First-principles data

stibnite-type bismuth sulfide, -1.2% biaxial strain parallel to (001) by r²SCAN+D3(BJ) => lattice parameter a 11.21 Å, length of lattice vector b 3.934 Å, unit-cell parameter c 11.16 Å, mass per unit volume 6.933 g/cc, mean nearest-neighbor separation 2.652 Å, shortest bond length from S to its first coordination sphere 2.609 Å; vs observed: Bi2S3 (Pnma): a = 11.322 Å (powder X-ray diffraction, on the paper's own axes); unstrained Bi2S3 (orthorhombic, Pnma): density = 6.78 g/cm³ (298 K)